[DFT-r2SCAN] Al₆Cu₂Rh in C2/m, under an applied pressure of 10 GPa: lattice constant a = 7.923 Å, b = 5.729 Å, c lattice constant = 6.383 Å, ρ = 4.812 g/cc, mean NN distance = 2.426 Å, smallest first-neighbour distance of rhodium = 2.444 Å
[DFT-PBEsol] AgCu₂Ni in P4mm: mean magnitude of the group velocity on the Fermi surface = 5.195 10⁵ m/s, direction-averaged Drude plasma frequency = 5.902 eV, bare in-plane plasma frequency ωp,ab = 5.862 eV, c-axis Drude plasma frequency = 5.981 eV, (ρλ)_avg over directions = 8.664 10⁻¹⁶ Ω m², ρλ figure of merit for basal-plane transport = 8.295 10⁻¹⁶ Ω m²
[r²SCAN0] MnO₃P in C2/m: magnetization M = 0.00 μ_B/atom
[DFT-PBEsol] ordered Ga₀.₈Al₀.₂P₀.₈As₀.₂ in Imm2, (001) in-plane biaxial strain of +0.8%: harmonic mean of the directional hole effective masses = 0.208 m0, strain energy per atom = 0.976 meV/atom, average in-plane stress (tensile positive) = 1.032 GPa
[DFT-PBEsol] LiH in Fm-3m, -1% biaxial strain in the (001) plane: ρ = 0.852 g/cc, mean NN distance = 1.970 Å, smallest first-neighbour distance of lithium = 1.970 Å, distance from lithium to the furthest atom in its first coordination sphere = 1.995 Å, lattice strain Δd/d0 of the (001) planes = 0.229 %; vs observed: unstrained LiH (Fm-3m): density = 0.775 g/cm³ (298 K, X-ray lattice constant)
[PET-MAD-S 1.6 (machine-learned potential)] cubic perovskite AlLaO₃, +2% (001) biaxial strain, out-of-plane dimension fixed: lowest optical phonon frequency at Γ (imaginary shown as negative) = 118.4 cm^-1
[DFT-r2SCAN] Ag3VO4 in C2/c, -1.5% biaxial strain in the (001) plane: ε(0) = 10.5; vs observed: unstrained Ag3VO4 (C2/c): static permittivity = 13 (polycrystal, 92% dense, 298 K, AC impedance spectroscopy)
[GW (G₀W₀@PBE)] zinc-blende AlAs in F-43m, at 1 GPa: calculated Eg = 2.03 eV; vs observed: AlAs (zincblende, F-43m) at ambient pressure: band gap = 2.15 eV (300 K, indirect, excitonic gap, photoluminescence)
[DFT (LDA)] BCoFe in Ima2, (001) in-plane biaxial strain of -0.75%: cell volume per atom = 8.2 Å3/atom
[PBE+U] Fe₂O₇Sr₄ in Cmce: cell volume per atom = 14.9 Å3/atom
[DFT-PBEsol] ordered Hf₀.₅Ti₀.₅S₂, sheet: conduction band minimum below the vacuum level = 5.67 eV
[DFT-PBE] HfTiO4 in Pmmn, at 20 GPa: average electron effective mass = 0.93 m0
[SevenNet-0 (machine-learned potential)] Zr3Sc5Si8 in C2: Hill shear modulus = 39.43 GPa, VRH-averaged elastic modulus E = 105.9 GPa
[DFT-PBEsol] O₄PV in Cmmm: average DOS within approximately ±0.4 eV of the Fermi level = 0.360 states/eV per atom, maximum spin magnetic moment on a single atom = 1.064 Bohr magnetons; vs observed: O4PV (Cmcm): ordered moment = 0.8 μB (for V, 2 K, neutron powder diffraction)
[DFT-PBEsol] OTeTh in P4/nmm: C44 = 77.27 GPa, polycrystalline Poisson's ratio ν (Hill average) = 0.244, speed of sound (longitudinal, polycrystalline) = 4.317 km/s, vt (polycrystal) = 2.511 km/s, ΘD (elastic) = 300.6 K
[PET-OMAD-S (machine-learned potential)] ordered Si₀.₅Ge₀.₂₅Sn₀.₂₅ in P3m1 (remark: without LO-TO splitting): highest Γ-point phonon frequency = 435 cm^-1
[PW91] HfPt₅ in F-43m, under an applied pressure of 10 GPa: average DOS within approximately ±0.2 eV of the Fermi level = 0.517 states/eV per atom
[DFT-PBE] AgAlRuTi in F-43m: average DOS within approximately ±0.2 eV of the Fermi level = 0.751 states/eV per atom, mean magnitude of the group velocity on the Fermi surface = 3.645 10⁵ m/s
[PBE+D3] anti-Ruddlesden–Popper Ca4As2O in I4/mmm: calculated min. direct gap = 1.449 eV
[PET-MAD-S 1.6 (machine-learned potential)] HfZrTiN3 in P3m1, -1.5% biaxial strain in the (0001) plane: strain energy per atom = 5.873 meV/atom, average in-plane stress (tensile positive) = -5.694 GPa
[DFT-r2SCAN] LaMgO₄Sc in I4mm: average electron effective mass = 0.65 m0
[WC] CsCl-type AuMg, (111) in-plane biaxial strain of +1.5%: average DOS within approximately ±0.2 eV of the Fermi level = 0.291 states/eV per atom, mean magnitude of the group velocity on the Fermi surface = 13.26 10⁵ m/s
[DFT-PBEsol] AlCZr₂ MAX phase in P6₃/mmc: cell volume per atom = 17.1 Å3/atom
[DFT-PBEsol] CdCuS₂ in P3m1: ρ = 4.877 g/cc, mean NN distance = 2.315 Å, lattice constant a = 3.805 Å, c lattice constant = 6.520 Å, average distance from the Cu site to its 4 nearest neighbors = 2.276 Å
[DFT-PBE] AuCuO₄V₂ in P-6m2, under an applied pressure of 15 GPa: cell volume per atom = 10.5 Å3/atom
[DFT-PBEsol] hexagonal WSi2 in P6222: C44 = 146.0 GPa, polycrystalline Poisson's ratio ν (Hill average) = 0.225, speed of sound (longitudinal, polycrystalline) = 6.680 km/s, vt (polycrystal) = 3.979 km/s, ΘD (elastic) = 553.5 K; vs observed: WSi2 (I4/mmm): Poisson's ratio = 0.14, Debye temperature = 715 K
[DFT (LDA)] ReSSe in P6₃mc (remark: doubtful: it includes the strain energy of another functional's geometry): formation energy = -0.30 eV per atom
[DFT-PBEsol] NbO₄V in I4₁md, -1.5% uniaxial deformation along [001]: cell volume per atom = 10.7 Å3/atom
[DFT-PBE] O₆Pb₂SnTi in P4/mmm: cell volume per atom = 13.3 Å3/atom
[DFT-PBEsol] Fe₃In₂ in R-3m, (0001) in-plane biaxial strain of +0.5%: cell volume per atom = 15.4 Å3/atom
[MS2] ordered Si₀.₅Ge₀.₅O₂ in F-43m (remark: doubtful): harmonic mean of the directional hole effective masses = 1.764 m0
[DFT-PBEsol] BN, sheet: calculated Eg = 4.63 eV